Calculated properties

chalcopyrite MgSnAs2 (I-42d), (110) surface / RPBE / adsorption energy of whole CO2 in RPBE: -0.14 eV
Y3SiN4H (I4/mcm) / HSE06 / theoretical least direct gap: 2.75 eV / theoretical band gap with spin-orbit coupling: 2.76 eV
Tl2CuVSe4 (C2), neutral copper monovacancy (v_Cu), Cu-rich growth conditions / r²SCAN+rVV10 / formation energy: 1.28 eV
Lu3InCr6O24 (C2) / r2SCAN / formation energy: -2.25 eV per atom
IrAu7Zn8Sn8 (P-42m) / r2SCAN / volume: 20.7 Å³ per atom
Al13TiO7N9 (Pm) / r2SCAN / shear modulus: 104 GPa / Young's modulus: 260 GPa
Cd4(OH)S3Br (P2_1/m) / HSE06+D3 / formation energy: -0.85 eV per atom
Al2UO6 (P-31m) / r²SCANh / theoretical least direct gap: 2.73 eV / theoretical band gap with spin-orbit coupling: 2.48 eV / density: 6.95 g/cm³ / energy above competing phases: 25 meV/atom
LiZn2AlS4 (Pc), (010) facet / r2SCAN / surface energy: 0.39 J/m²
Ta3CdP2S2 (P-62m) / r2SCAN / density: 8.90 g/cm³ / energy above competing phases: 16 meV/atom / cohesive energy: 5.68 eV/atom / states at Fermi level: 0.22 per eV per atom
BaAg (Cmcm) / PBEsol / shear modulus: 12 GPa / Young's modulus: 31 GPa
α-PbO2-type tin(IV) oxide (Pbcn) / HSE06 / theoretical least direct gap: 3.21 eV [lab value: SnO2 (Pbcn): band gap = 3.74 eV (film, optical transmission)]
HgHfN2 (R-3m) / r²SCAN+rVV10 / volume: 14.8 Å³ per atom
TlAlO2 (Pna2_1), (011) facet / r2SCAN / surface energy: 0.81 J/m²
RhSn4 (P3_121) / r2SCAN / theoretical band gap: 0.00 eV
Ir2BeSi (Fm-3m) / BEEF-vdW / net magnetic moment: 0.00 μB per atom
TaIr3PtAu (C2/m) / r2SCAN / net magnetic moment: 0.00 μB per atom
Nb2WRe5N12 (P321) / r2SCAN / surface energy of the lowest termination of the easiest face at the N-rich limit: 1.60 J/m² / work function of the lowest termination of the easiest face at the N-rich limit: 5.66 eV
Zr2AlSi (Amm2) / r2SCAN / net magnetic moment: 0.00 μB per atom
Ru2Pt (R-3m), (0001) surface / r2SCAN (remark: on (0001), next to Pt) / barrier to splitting gaseous H2O in r2SCAN: 0.96 eV / barrier to splitting adsorbed H2O in r2SCAN: 1.20 eV / transition-state energy for splitting H2O in r2SCAN: 0.96 eV / energy of H2O's fragments side by side in r2SCAN: 0.73 eV
In2Ga4Si3O15 (P2_1/m) / HSEsol / volume: 12.4 Å³ per atom
Cu5Zr12N18 (P-62m) / PBEsol / formation energy: -1.25 eV per atom
CsSc2Se4 (R-3m) / r²SCAN+rVV10 / formation energy: -1.70 eV per atom
Ba3NiScSiO4 (P4/nmm), (001) facet, spin-unpolarized / r²SCAN+rVV10 / work function: 1.33 eV
MgCuGaSn3As6 (P2_1) / r2SCAN / volume: 25.9 Å³ per atom
CoIrGe (Pnma) / r2SCAN / bulk modulus: 220 GPa
T2-MgAl2C2 / the study of doping limits (r²SCAN, against HSE06's band edges) / p-type doping limit above the valence-band top: -0.07 eV / n-type doping limit below the conduction-band bottom: 0.25 eV / lower doping limit: -0.07 eV
La5Bi3 (P63/mcm), (0001) surface / RPBE (remark: on (0001), with the saddle 2.58 eV below the gas) / barrier to splitting gaseous N2 in RPBE: 0.00 eV
NH4Cd2F5 (P2_1/m) / r²SCAN+rVV10 / volume: 10.0 Å³ per atom
Sc6Ta3C8Br (P-3m1) / r2SCAN / shear modulus: 96 GPa / Young's modulus: 242 GPa
LiBiZn7Sn3O16 (P2) / r2SCAN / formation energy: -1.65 eV per atom
A15-type V3Ge / r2SCAN / volume: 13.3 Å³ per atom [lab value: volume = 13.61 Å³/atom (diffraction)]